Calculated properties

crystal & space group & case & functional & remark & result & observed \\
\hline
hexagonal NaMo$_{3}$Se$_{3}$ & P6$_{3}$/m & - & r2SCAN+rVV10 & - & thermal-conductivity-weighted median phonon mean free path at 300 K from r2SCAN BTE calculations 16.5 nm; τ$_{4ph}$⁻¹/τ$_{tot}$⁻¹ for heat-carrying modes (r2SCAN-BTE, T = 300 K) 14.7 % & - \\
FeSi-type OsSi & P2$_{1}$3 & - & PBEsol, on the structure from r2SCAN & - & clamped-ion dielectric permittivity within GGA-PBEsol 24.30 & - \\
tetragonal SrPd$_{2}$As$_{2}$ & I4/mmm & - & DFT-r2SCAN & - & modulus of rigidity 38 GPa; Young's modulus (Y) 99 GPa & - \\
orthorhombic RuGa$_{2}$ & Fddd & - & r2SCAN's bands fitted to HSE06's (with spin-orbit coupling) & - & E$_{g}$ used (HSE06+SOC) 0.60 eV & - \\
trigonal PtTe$_{2}$ & P-3m1 & - & the Boltzmann equation for a metal (r2SCAN, scaled by Ziman's formula, with PBEsol's spin-orbit correction) & - & Ziman resistivity ρ$_{e}$-ph at T = 77 K (r²SCAN plus SOC correction, if any) 7.31 μΩ cm & - \\
half-Heusler ScPtSb & F-43m & - & DFT-r2SCAN & - & modulus of rigidity 60 GPa; Young's modulus (Y) 156 GPa & - \\
cubic Sr$_{3}$N$_{2}$ & Ia-3 & - & DFT-r2SCAN & - & magnetic moment 0.00 μ_B/atom & - \\
chalcopyrite MgSnAs$_{2}$ & - & temperature: 300 & Boltzmann equation in the hybrid HSE06 & - & average lattice thermal conductivity at 300 K from the Boltzmann transport equation (HSE06) 13.95 W/m·K; lowest directional lattice thermal conductivity at 300 K from the Boltzmann transport equation with HSE06 13.66 W/m·K; lattice thermal conductivity anisotropy ratio κ$_{max}$/κ$_{min}$ at 300 K (BTE, HSE06) 1.06; HSE06 mean relative line width of the phonon modes at 300 K from the Peierls-Boltzmann equation 0.70 %; relative coherence contribution to the lattice thermal conductivity at 300 K (BTE, HSE06) 0.84 % & - \\
C15 HfNi$_{2}$ & Fd-3m & - & Ziman's formula (on r2SCAN's electron-phonon coupling, with PBEsol's spin-orbit correction) & - & (1/ρ)(dρ/dT) of the phonon-limited resistivity at 300 K in r2SCAN with any SOC correction 0.348 % per K & - \\
tetragonal Ba$_{2}$S$_{3}$ & I4$_{1}$md & - & r2SCAN+U+rVV10 & - & calculated density 4.33 g/cm^3; energy above the lowest-energy combination of other phases 39 meV atom⁻¹ & density = 4.13 g/cm³ (single crystal, X-ray density, X-ray diffraction) \\
monoclinic MgCd$_{2}$Te$_{3}$ & Cc & - & DFT-HSE06 & - & atomic volume 34.8 Å³/atom & - \\
rhombohedral DySbTe$_{3}$ & R3m & - & PBEsol, on the structure from r2SCAN+rVV10 & - & clamped-ion dielectric permittivity within GGA-PBEsol 18.63 & - \\
Cd4BeTe5 & I-4 & - & HSEsol & - & calculated band gap 1.95 eV & - \\
Nb2C & P-3m1 & - & anisotropic Eliashberg theory in r2SCAN & - & r2SCAN superconducting critical temperature from the anisotropic Eliashberg equations 0.0 K & - \\
hausmannite (Mn$_{3}$O$_{4}$) & - & - & DFT-HSE06 & - & phonon mean free path at 50% cumulative lattice thermal conductivity at 300 K (BTE, HSE06) 60.3 nm; HSE06-BTE ratio of four-phonon to total scattering for heat-conducting modes at T = 300 K 6.8 %; κ$_{L}$/κ$_{L}$,bulk for a grain size of 50 nm (HSE06, 300 K) 52.1 % & - \\
orthorhombic Ti$_{3}$W$_{2}$O$_{12}$ & Pbcn & - & DFT-r2SCAN & - & modulus of rigidity 32 GPa; Young's modulus (Y) 81 GPa & - \\
SnF4 & I4/mmm & element: F, hole: whole & r2SCAN, with a whole hole & - & F K-edge E$_{0}$ (first inflection, FCH) 683.8 eV; full-core-hole first-peak position in F 1s XAS 684.3 eV; F K-edge XANES first-peak cross section (full core hole) 0.244 Mb; energy of the strongest F K-edge peak (full core hole) 691.9 eV & - \\
orthorhombic Y$_{3}$MgAl & Cmcm & - & DFT-PBEsol & - & E$_{form}$ -0.22 eV per atom & - \\
PbTi2O6 & C2/m & - & HSEsol & - & E$_{form}$ -2.45 eV per atom & - \\
Zn3Al2Te6 & R3 & - & DFT-r2SCAN & - & calculated density 5.04 g/cm^3; energy above the lowest-energy combination of other phases 18 meV atom⁻¹; E$_{coh}$ 2.85 eV per atom & - \\
orthorhombic KInSe$_{2}$ & Fdd2 & - & HSE06+D3 & - & magnetic moment 0.00 μ_B/atom & - \\
orthorhombic Cr$_{5}$Si & Cmmm & - & DFT-PBEsol & - & compression modulus 269 GPa & - \\
cubic LiIn & Fd-3m & - & DFT-r2SCAN & - & atomic volume 19.9 Å³/atom & volume = 19.53 Å³/atom (diffraction) \\
tetragonal NiZn$_{4}$(110) & I4/m & no spin & DFT-r2SCAN & - & surface energy γ 1.28 J m-2 & - \\
Ni2Co(PO4)2 & P21 & - & r2SCAN+U, with HSE06's ε∞ & - & maximum thickness-mode coupling k_t² for longitudinal bulk acoustic waves 0.1 %; maximum longitudinal piezoelectric voltage coefficient 8.0 mV m/N; maximum energy harvesting figure of merit e$_{31}$,f²/ε 0.8 GPa; maximum thickness-shear electromechanical coupling coefficient k² 0.2 % & - \\
GaAsS3 & Cmc21 & - & HSE06+D3 & - & E$_{form}$ -0.39 eV per atom & - \\
monoclinic CuMgInTe$_{3}$ & Cm & - & phonons at Γ and the response to a field (r2SCAN) & - & static dielectric constant ε$_{s}$ (AMSET input) 10.9; effective POP energy 23 meV & - \\
cubic Ni$_{3}$Si & Pm-3n & - & DFT-r2SCAN & - & magnetic moment 0.00 μ_B/atom & - \\
rhombohedral Bi$_{3}$AsTe$_{6}$ & R3m & - & r2SCAN+rVV10 & without LO-TO splitting & ω$_{max}$(Γ) 174 1/cm & - \\
AuScS2 & R-3m & - & strained cells' levels (r2SCAN, without spin-orbit coupling) & - & electron deformation potential 2.1 eV & - \\
monoclinic LiHf$_{4}$Te$_{8}$(001) & C2/m & - & DFT-r2SCAN & - & surface energy γ 0.12 J m-2 & - \\
monoclinic Cu$_{2}$ZnSiSeS$_{3}$ & Cm & - & DFT-r2SCAN & - & r2SCAN Boltzmann-transport lattice thermal conductivity κ$_{l}$ along the best-conducting direction at 300 K 7.37 W/m·K & - \\